Simulation summary

Crystal & Space group & Case & Functional & Volume [Å³/atom] & observed \\
\hline
SiO2 & I4_1/amd & - & SevenNet-0 (machine-learned potential) & 8.7 & SiO2 (P3221): volume 12.54 Å³/atom (diffraction) \\
C11Si & Cm & - & PET-OMat-S (machine-learned potential) & 6.5 & - \\
Sr2CuTeO6 & I4/m & - & r2SCAN+rVV10 & 12.4 & volume 12.49 Å³/atom (diffraction) \\
YCo6Ge6 & P6/mmm & - & DFT (LDA) & 12.7 & - \\
CuAu-ordered GaAlN2 & P-4m2 & - & PET-OMat-S (machine-learned potential) & 11.2 & - \\
TaNb5As2P4 & Imm2 & +0.5% [001] uniaxial strain & DFT (PBEsol) & 16.1 & - \\
L12 TiPt3 & Pm-3m & - & PET-OMat-S (machine-learned potential) & 15.3 & volume 14.80 Å³/atom (diffraction) \\
SrAl2Si2 & P-3m1 & - & PW91 & 22.8 & - \\
BaSrHfZrO6 & F-43m & (001)-plane biaxial strain: +1% & SevenNet-l3i5 (machine-learned potential) & 15.0 & - \\
TlSr2AsCl2 & P-6m2 & - & revPBE & 35.5 & - \\
InGaSSe & P-6m2 & - & SevenNet-l3i5+D3(BJ) (machine-learned potential) & 25.7 & - \\
Ta2W2MoN5 & C2 & 6 GPa & DFT (PBEsol) & 10.1 & - \\
ScRuFe2O6 & R3 & - & rSCAN & 10.6 & - \\
PtNiSi2 & Pmn2_1 & - & DFT (PBE) & 13.9 & - \\
B1 KF & - & - & MACE-MPA-0+D3(BJ) (machine-learned potential) & 19.1 & volume 19.11 Å³/atom (diffraction) \\
Ga2AsBi & P-4m2 & - & DFT (PBE) & 28.5 & - \\
Cd3S2Se & P2/m & - & DFT (PBEsol) & 20.6 & - \\
PbSi3 & P2/m & - & DFT (PBEsol) & 24.0 & - \\
Hf2S & P6_3/mmc & - & DFT (PBE) & 19.6 & - \\
PdAu7 & Cmmm & -1% [100] uniaxial strain & DFT (PBEsol) & 16.9 & - \\
Sn4C3Ge & P3m1 & +1.5% biaxial strain in the (11-20) plane & DFT (LDA) & 18.1 & - \\
β-Ta & P42/mnm & +1% biaxial strain in the (001) plane & DFT (PBE) & 18.9 & unstrained Ta (P-421m): volume 18.41 Å³/atom (diffraction) \\
Pt & Fm-3m & - & DFT (PBE) & 15.7 & volume 15.09 Å³/atom (diffraction) \\
PbSn3O4 & Cm & 2 GPa & rev-vdW-DF2 & 17.2 & - \\
Sc4Al3Ru & Im-3m & - & DFT (r2SCAN) & 18.4 & - \\
CoPt2Ni & Cm & -1.5% [100] uniaxial strain & DFT (PBEsol) & 12.9 & - \\
KErCoS3 & Cmcm & - & DFT (PBE) & 24.1 & - \\
Ag2Cu2PI & P4mm & - & DFT (LDA) & 19.2 & - \\
double perovskite LiBa2ReO6 & - & - & DFT (PBEsol) & 13.1 & - \\
Li2NbSe2 & P-4m2 & P-4m2 ordering, 33% unlike pairs & DFT (r2SCAN) & 20.4 & - \\
Ge2Sb2Te5 & Cm & +1.5% [001] uniaxial strain & PET-MAD-S 1.6 (machine-learned potential) & 32.2 & - \\
Heusler MnNi2Sb & Fm-3m & - & DFT (LDA) & 13.0 & volume 13.50 Å³/atom (diffraction) \\